| formula | symmetry | system | functional | remark | result | experiment |
|---|---|---|---|---|---|---|
| GeSi | Pmma, no. 51 | - | optB88-vdW | doubtful: it includes the strain energy of another functional's geometry | energy relative to the I212121 order 1.462 meV/atom | - |
| Ge3Si7 | Cm, no. 8 | -1% (100) biaxial strain | DFT-PBE | - | calculated smallest direct gap 0.844 eV | - |
| CaO2Zn | P3m1, no. 156 | - | DFT-PBE | - | calculated band gap 1.52 eV | - |
| C2SiW | P63mc, no. 186 | under biaxial strain of -3.6% in the (10-10) plane, other dimensions fixed | DFT-PBE | - | mean distance to the nearest neighbour 1.888 Å; shortest distance from Si to its first shell of neighbours 1.836 Å; longest distance from Si to its first shell of neighbours 1.884 Å | - |
| S3Sb2Sc2SeTe2 | - | 2D sheet | DFT-PBEsol | doubtful | electron affinity 4.67 eV | - |
| B1 potassium fluoride | - | +3.6% (111) biaxial strain | MACE-MPA-0 (machine-learned potential) | - | volume 20.7 Å³ per atom | unstrained KF (Fm-3m): volume = 19.11 Å³/atom (diffraction) |
| SnZr2WSe8 | P3m1 | - | rev-vdW-DF2 | - | energy of formation -0.79 eV per atom | - |
| TaO2F | P4/mmm | +0.75% uniaxial strain along [110] | DFT-PBEsol | - | calculated smallest direct gap 2.366 eV | unstrained TaO2F (perovskite-type with empty A site, Pm-3m): band gap = 4.1 eV (powder, diffuse reflectance) |
| Al2B5P8Sc | Cm, no. 8 | - | DFT (LDA) | - | mean electron mass 0.36 electron masses | - |
| lutetium oxyiodide | P4/nmm, no. 129 | -2% (001) biaxial strain | PBE+D3(BJ) | - | lattice constant a 3.778 Å; lattice constant c 9.203 Å; density 8.037 g/cm³; mean distance to the nearest neighbour 2.553 Å; shortest distance from I to its first shell of neighbours 3.273 Å; longest distance from I to its first shell of neighbours 4.165 Å | unstrained LuOI (P4/nmm): a = 3.85 Å |
| Cd3SeTe2 | I-4m2, no. 119 | -1.2% strain applied along the [100] axis | DFT-PBE | - | calculated band gap 0.39 eV | - |
| tantalum phosphide | P-6m2, no. 187 | - | DFT-r2SCAN | without LO-TO splitting | top optical phonon 366 cm⁻¹ | TaP (I41md): highest zone-centre phonon = 411 cm⁻¹ (single crystal, Raman at room temperature) |